DFT results

1. Ti3Mo2Si3 (Amm2): r2SCAN ratio of the second-greatest to the greatest of the three principal plasma energies 0.64, share of sunlight that a flat surface absorbs 43 %, transmittance of daylight through a film 10 nm thick 21 %, plasmonic quality −ε1/ε2 at 633 nm 0.00, reflectance at 633 nm 55 %, contrast of the reflectance between polarisations at 633 nm 5 points
2. BaLu2O4 (Pnma), (100) surface: r2SCAN ionization potential 3.02 eV
3. CaPbGeO5 (C2/c): r2SCAN net moment 0.00 μB per atom
4. Sr2SnBi2 (P4/mbm): r2SCAN+rVV10 width of the hyperbolic range of photon energy 0.00 eV, chroma C* 3, lightness L* 73, redness a* -1, yellowness b* 2, least plasma energy over polarisations 3.63 eV
5. Cu2ZnSiSeS3 (Cm): r2SCAN lattice thermal conductivity in its best direction at 300 K by the Boltzmann equation in r2SCAN 7.36 W/(m K)
6. A15 Nb3Sn (Pm-3n): r2SCAN spin polarisation of the current, negative for the minority spin -28 %, lowest plasma frequency of any direction 3.55 eV, highest plasma frequency of any direction 3.55 eV, resistivity times mean free path 11.0 10⁻¹⁶ Ω m², resistivity times mean free path, along the best axis 11.0 10⁻¹⁶ Ω m², resistivity times mean free path, along the worst axis 11.0 10⁻¹⁶ Ω m²
7. AgBiO3 (R-3): r2SCAN net moment 0.00 μB per atom
8. Au3Si (I4/mmm): r2SCAN volume 17.0 Å³ per atom
9. NiPtGe2 (P2_1/m): r2SCAN volume 14.9 Å³ per atom
10. In4S (I4/m), (301) surface: r2SCAN+rVV10 work function 3.98 eV
11. AgMg2GaTe4 (I-42m): r2SCAN+rVV10 lattice thermal conductivity in its best direction at 300 K by the Boltzmann equation in r2SCAN 2.57 W/(m K)
12. La3Pt4 (R-3): phonons alone in r2SCAN, at 300 K mean free path of electrons at 300 K in r2SCAN 4.3 nm
13. Zn2GaO2N (Cmc2_1): r2SCAN lattice thermal conductivity in its best direction at 300 K by the Boltzmann equation in r2SCAN 40.19 W/(m K)
14. LaIrSn (P-62m): r2SCAN width of the hyperbolic range of photon energy 0.00 eV, chroma C* 4, lightness L* 75, redness a* 3, yellowness b* -3, least plasma energy over polarisations 2.62 eV
15. Li3FeF6 (R-3): HSE06 highest vibration at Γ, without the longitudinal shift, in HSE06 565 cm⁻¹, strength of the strongest infrared line in HSE06 608 km/mol per formula unit, strength per volume of all the infrared lines in HSE06 31.32 km/mol per Å³, share of the strongest infrared line in the strength of all, in HSE06 18 %
16. Sc2Fe3Al (P6_3/mmc): PBEsol largest spin polarisation along any direction of a current that phonons alone scatter 0.00 %, size of the mean spin polarisation of a current that phonons alone scatter 0.00 %, phonon-limited resistivity at 300 K along the best direction 106.84 μΩ cm
17. Sn5Te6 (C2/m): r2SCAN+rVV10 shear modulus 17 GPa, Young's modulus 45 GPa
18. LuHf4N5 (R-3m): r2SCAN net moment 0.00 μB per atom
19. Ag2SeO4 (Fddd): r2SCAN+rVV10 volume 13.9 Å³ per atom [experiment: volume 14.60 Å³/atom (diffraction)]
20. Ba4As3 (I-43d): r2SCAN+rVV10, from the Fermi surface mean plasma frequency 1.41 eV
21. AgPN2 (I-42d): r2SCAN with independent particles and HSE06's gap, at long wavelengths long-wave birefringence by independent particles 0.037, long-wave refractive index by independent particles 2.25
22. ZnGeO3 ilmenite: PBEsol, with the gap widened to HSE06's electronic permittivity with the gap widened to HSE06's 3.9, static permittivity with the gap widened to HSE06's 15.2
23. Co5Pt (C2/m): PBEsol mean spin polarisation of a current that phonons alone scatter 91 %, largest spin polarisation along any direction of a current that phonons alone scatter 93 %, size of the mean spin polarisation of a current that phonons alone scatter 91 %, phonon-limited resistivity at 300 K along the best direction 2.95 μΩ cm
24. Li3AuO3 (P4_2/mnm): r2SCAN+rVV10 density 6.05 g/cm³, energy above competing phases -21 meV/atom, cohesive energy 3.98 eV/atom [experiment: density 5.93 g/cm³ (powder, from unit cell)]